Benchmark for C8H9NO3 (P21)

Volume: calculated: r²SCAN+rVV10 8.99 Å³/atom | expt.: 9.57 Å³/atom (193 K, diffraction)